Calculated properties

| compound | symmetry | system | theory | result | experiment |
|---|---|---|---|---|---|
| Ti₃FeAl₃Si₂ | P-62m, No. 189 | vanadium substitutional on Ti, 5.56% V | r2SCAN | lattice constant a 6.393 Å; lattice constant c 3.709 Å; mean distance from the doped site to its 11 nearest neighbours 2.770 Å; change in volume per atom -0.497 % | - |
| Ga₂Al₄P₅As | Cm, No. 8 | - | r2SCAN | lattice constant a 12.90 Å; lattice constant b 3.889 Å; lattice constant c 10.99 Å | - |
| CdHgSe₂ | Cm, No. 8 | - | PBEsol | lattice constant a 14.35 Å; lattice constant b 4.332 Å; lattice constant c 7.483 Å; density 6.829 g/cm³; mean distance to the nearest neighbour 2.644 Å; β of the conventional cell 100.1 ° | - |
| PdAu7 | Fm-3m | - | r2SCAN | lattice constant a 8.190 Å | - |
| HfIrCu₄ | F-43m, No. 216 | Au substitutional on Ir (Au_Ir), 1 in 4 | r2SCAN | lattice constant a 6.816 Å; mean distance from the doped site to its 16 nearest neighbours 2.879 Å; change in volume per atom 1.064 % | - |
| MoNi2 | - | (001) film, about 8 Å thick ({0001} on the underlying hexagonal axes) | PBEsol | lattice constant a 4.464 Å; lattice constant b 7.663 Å; mean distance to the nearest neighbour 2.503 Å; height between the outermost atoms 6.177 Å | - |
| PtSe₂ | - | ultrathin sheet | r2SCAN | lattice constant a 3.704 Å; height between the outermost atoms 2.637 Å | - |
| Ag2HgGeS3Se | Cm | - | r2SCAN | lattice constant a 8.129 Å; lattice constant b 7.975 Å; lattice constant c 7.121 Å | - |
| NbFeIr₂ | P4/mmm, No. 123 | - | r2SCAN | lattice constant a 3.940 Å; lattice constant c 3.733 Å | - |
| Ir₄Cu₃O₁₂ | Im-3, No. 204 | Rh substitutional on Ir (Rh_Ir), 1 in 8 | r2SCAN | lattice constant a 7.355 Å; mean distance from the doped site to its 6 nearest neighbours 2.003 Å | - |
| UPTe | I4/mmm, No. 139 | - | PBEsol | lattice constant a 4.014 Å; lattice constant c 16.50 Å; density 9.909 g/cm³; mean distance to the nearest neighbour 2.838 Å; shortest distance between two atoms 2.708 Å | a = 4.1, c = 17.026 Å (powder, X-ray diffraction) |
| BaAg₂GeSe₄ | I222, No. 23 | - | r2SCAN | lattice constant a 7.045 Å; lattice constant b 7.388 Å; lattice constant c 8.337 Å | a = 7.058, b = 7.263, c = 8.263 Å (on the paper's own axes) |
| Sr₈Sn₄PO₁₅ | Cmm2, No. 35 | - | r2SCAN | lattice constant a 8.467 Å; lattice constant b 8.491 Å; lattice constant c 12.35 Å | - |
| Ta₂WVS₈ | Pmm2, No. 25 | Cl substitutional on S (Cl_S) (next to 1 Ta and 2 V), 1 in 16 | r2SCAN+D3(BJ) | lattice constant a 3.257 Å; lattice constant b 12.24 Å; lattice constant c 5.638 Å; mean distance from the doped site to its 3 nearest neighbours 2.493 Å; change in volume per atom -0.032 % | - |
| CdGaBiTe | R3m | - | r2SCAN | lattice constant a 4.539 Å; lattice constant c 22.59 Å; density 6.413 g/cm³; mean distance to the nearest neighbour 2.743 Å; mean distance from Ga to its 4 nearest neighbours 2.742 Å | - |
| B2 PdCu | Pm-3m, No. 221 | Nb substitutional on Pd (Nb_Pd), 1 in 16 | r2SCAN | lattice constant a 2.985 Å; mean distance from the doped site to its 8 nearest neighbours 2.624 Å; change in volume per atom 0.500 % | - |
| spinel Mg₂SiO₄ | - | Cd substitutional on Si (Cd_Si), 25% Cd | r2SCAN | lattice constant a 8.258 Å; mean distance from the doped site to its 4 nearest neighbours 2.123 Å; change in volume per atom 7.470 % | - |
| TaNO | I4₁md, No. 109 | - | r2SCAN | lattice constant a 3.914 Å; lattice constant c 10.30 Å; density 8.880 g/cm³; mean distance to the nearest neighbour 1.952 Å; mean distance from Ta to its 5 nearest neighbours 1.999 Å | - |
| Fe₂ZnGa | P4/mmm, No. 123 | - | r2SCAN | lattice constant a 3.648 Å; lattice constant c 3.845 Å | - |
| MgBeSn2As4 | I-4 | Ag substituting for Mg, 1 in 4 | r2SCAN | lattice constant a 5.780 Å; lattice constant c 11.84 Å; mean distance from the doped site to its 4 nearest neighbours 2.560 Å; change in volume per atom -0.453 % | - |
| H₄FeNBr₃ | P6₃, No. 173 | S substitutional on N (S_N), 1 in 4 | r2SCAN | lattice constant a 7.612 Å; lattice constant c 6.180 Å; mean distance from the doped site to its 4 nearest neighbours 1.588 Å | - |
| FePt₄Ni₃ | P4mm, No. 99 | - | r2SCAN | lattice constant a 3.796 Å; lattice constant c 7.395 Å | - |
| Sn2Ge6Se3Te5 | Pm | Ga substituting for Ge (site 3 of 6), 8.33% Ga | r2SCAN | lattice constant a 4.441 Å; lattice constant b 4.152 Å; lattice constant c 24.25 Å; mean distance from the doped site to its 6 nearest neighbours 3.034 Å; change in volume per atom -0.896 % | - |
| AuAgCu₂ | Pmmm, No. 47 | - | r2SCAN | lattice constant a 2.780 Å; lattice constant b 3.672 Å; lattice constant c 5.670 Å | - |
| TlSbTeO₆ | P312, No. 149 | - | r2SCAN | lattice constant a 5.261 Å; lattice constant c 6.278 Å; density 6.066 g/cm³; mean distance to the nearest neighbour 2.053 Å; shortest distance between two atoms 1.944 Å | - |
| Ti3Pt2Zn | Pmma | Mg substituting for Ti (next to 6 Pt, 4 Ti and 2 Zn), 1 in 12 | r2SCAN | lattice constant a 13.66 Å; lattice constant b 2.840 Å; lattice constant c 4.768 Å; mean distance from the doped site to its 12 nearest neighbours 2.815 Å; change in volume per atom 0.431 % | - |
| Rb₂MnF₄ | C2/m, No. 12 | Bi substitutional on Mn (Bi_Mn), 1 in 4 | r2SCAN | lattice constant a 6.051 Å; lattice constant b 6.293 Å; lattice constant c 7.550 Å; mean distance from the doped site to its 6 nearest neighbours 2.377 Å; change in volume per atom 7.545 % | - |
| Pt₃Si | C2/m, No. 12 | Sb substitutional on Si (Sb_Si), 1 in 8 | r2SCAN | lattice constant a 7.780 Å; lattice constant b 7.864 Å; lattice constant c 5.436 Å; mean distance from the doped site to its 6 nearest neighbours 2.599 Å; change in volume per atom 1.891 % | - |
| Cu₂FeGeSe₄ | Fmm2, No. 42 | Ga substitutional on Ge (Ga_Ge), 1 in 4 | PBEsol | lattice constant a 7.793 Å; lattice constant b 7.823 Å; lattice constant c 10.99 Å; mean distance from the doped site to its 4 nearest neighbours 2.434 Å; change in volume per atom -0.106 % | - |
| TiVMo₂N₄ | P-6m2, No. 187 | F substitutional on N (F_N) (next to 3 Mo and 3 V), 1 in 16 | r2SCAN | lattice constant a 2.824 Å; lattice constant c 11.16 Å; mean distance from the doped site to its 6 nearest neighbours 2.259 Å; change in volume per atom 1.406 % | - |
| InAl₃N₃As | Pm, No. 6 | Te substitutional on As (Te_As), 1 in 4 | r2SCAN | lattice constant a 5.436 Å; lattice constant b 3.399 Å; lattice constant c 6.258 Å; mean distance from the doped site to its 4 nearest neighbours 2.590 Å; change in volume per atom 2.752 % | - |
| Ca₃Al₃Si₂SbO₁₄ | P321, No. 150 | - | HSE06 | lattice constant a 8.029 Å; lattice constant c 4.921 Å | - |